LDA gives the (100) facet of ordered Zr0.5Ti0.5Si (Pmn21) (5.6 Å thick) a work function φ of 4.1 eV.
r²SCAN gives the (110) facet of NaYAgIn (P4mm) (10.3 Å thick) a work function φ of 3.2 eV.
revPBE predicts that the (0001) facet of ordered Hf0.25Zr0.75 (P63/mmc) (10.2 Å thick) has a work function φ of 4.1 eV.
r²SCAN predicts that the (110) facet of TiMoNi4 (C2/m) (7.5 Å thick) has a work function φ of 4.6 eV.
GGA-PBE gives the (110) facet of ordered K0.5Na0.5Au (P4/mmm) (8.0 Å thick) a work function φ of 3.2 eV.
GGA-PBEsol predicts that the (11-20) facet of NiAs-type chromium(II) telluride (8.2 Å thick) has a work function φ of 4.3 eV.
LDA gives a nanosheet of orthorhombic cupric telluride (4 monolayers) a work function φ of 4.8 eV.
Experimentally, BaFe2As2 (122-type iron arsenide, I4/mmm) has a work function of 1.8 eV ((001) face, photoemission spectroscopy). GGA-PBEsol predicts that the (100) facet of tetragonal barium iron arsenide (I4/mmm) (7.8 Å thick) has a work function φ of 3.5 eV.
rev-vdW-DF2 predicts that a nanosheet of GeBi2Te4 (R3m) (2 monolayers) (remark: doubtful) has a work function φ of 5.4 eV.
GGA-PBEsol predicts that the (100) surface of MnCoAs (Pmm2) (8.8 Å film) has a work function φ of 4.3 eV.
GGA-PBEsol predicts that a slab model of the (001) surface of MgFe2O3 (~13 Å thick) has a work function φ of 3.4 eV.
GGA-PBEsol gives the (10-10) facet of TaNb2C3 (P-3m1) (10.9 Å thick) a work function φ of 4.1 eV.
GGA-PBE predicts that the (111) facet of PdCd3 (Pm-3m) (4.8 Å thick) has a work function φ of 4.2 eV.
GGA-PBE predicts that the (100) facet of WGeSi (Cmmm) (4.7 Å thick) has a work function φ of 4.7 eV.
r²SCAN gives the (100) facet of SrAuSi3 (I4mm) (8.8 Å thick) a work function φ of 3.7 eV.
GGA-PBEsol predicts that the (11-20) facet of ordered Ta0.5Nb0.5C (P-6m2) (5.5 Å thick) has a work function φ of 4.1 eV.
PW91 predicts that the (001) facet of FeB-type hafnium monosilicide (7.8 Å thick) has a work function φ of 4.1 eV.
GGA-PBE predicts that the (11-20) facet of CaAl2Si2 (P-3m1) (6.2 Å thick) has a work function φ of 4.1 eV.
GGA-PBEsol gives the (001) surface of HfZr2N3 (Immm) (19.3 Å film) a work function φ of 3.0 eV.
When the (111) surface of Ni (Fm-3m) is measured, the work function is 5.22 eV (fcc, single crystal, (111) face, thermionic emission). GGA-PBEsol predicts that the (111) facet of face-centered cubic nickel (6.0 Å thick) has a work function φ of 5.2 eV.
Experiment gives HfN (Fm-3m) a work function of 3.7 eV. GGA-PBE predicts that the (10-10) facet of hafnium(III) nitride (P63/mmc) (5.5 Å thick) has a work function φ of 3.9 eV.
TPSS predicts that the (001) facet of Cd3SSe2 (Immm) (11.8 Å thick) has a work function φ of 5.0 eV.
vdW-DF-C09 gives the (11-20) facet of molybdenum monophosphide (P-6m2) (9.6 Å thick) a work function φ of 4.6 eV.
revPBE gives the (11-20) facet of PdInSn (P3m1) (6.8 Å thick) a work function φ of 4.1 eV.
GGA-PBE gives the (001) facet of D1a WNi4 (3.6 Å thick) a work function φ of 5.0 eV.
GGA-PBEsol predicts that the (100) facet of Ni2GaAs (Pmn21) (5.2 Å thick) has a work function φ of 4.8 eV.
GGA-PBE gives the (001) facet of rock salt lanthanum monotelluride (13.0 Å thick) a work function φ of 2.9 eV.
In experiments on C (graphene monolayer, P63/mmc), the work function is 4.4 eV (monolayer, UPS). r2SCAN+rVV10 gives a nanosheet of carbon (Fmmm) (number of layers: 1) a work function φ of 4.3 eV.
GGA-PBEsol predicts that the (11-20) facet of TaNbC (P3m1) (6.2 Å thick) has a work function φ of 3.6 eV.
When the (111) surface of Ag (Fm-3m) is measured, the work function is 4.6 eV (fcc, (111) face, 300 K, UPS secondary electron cutoff). BLYP gives the (111) facet of fcc metallic silver (12.0 Å thick) a work function φ of 4.1 eV.
GGA-PBE gives a slab model of the (001) surface of PdAg2 (parent-cubic {110} orientation, with a thickness of about 9 Å) a work function φ of 4.3 eV.
GGA-PBEsol predicts that the (001) facet of Mn2CoO3 (Immm) (17.8 Å thick) has a work function φ of 3.8 eV.